Calculated properties

Q: What does DFT-PBEsol give for rhombohedral KO3Br [No. 160] (under biaxial strain of +1.2% in the (0001) plane)?
A: The mean electron mass is 0.66 m_e.

As measured, unstrained Cu2O (Pn-3m) has a volume of 12.97 Å³/atom (diffraction).
Q: What does DFT-PBEsol give for Cu2O [Pn-3m] (-1% biaxial strain in the (001) plane)?
A: The volume is 12.6 Å³/atom.

Task: estimate the DFT (r2SCAN) result for hexagonal MoHfN2 [No. 187].
Answer: volume 10.8 Å³/atom

As measured, Ni2Y (Fd-3m) has a = 7.17 Å (diffraction).
Task: estimate the DFT-PBEsol result for C15 Ni2Y.
Answer: lattice constant a 7.068 Å, density 7.761 g/cm³ and mean distance to the nearest neighbour 2.643 Å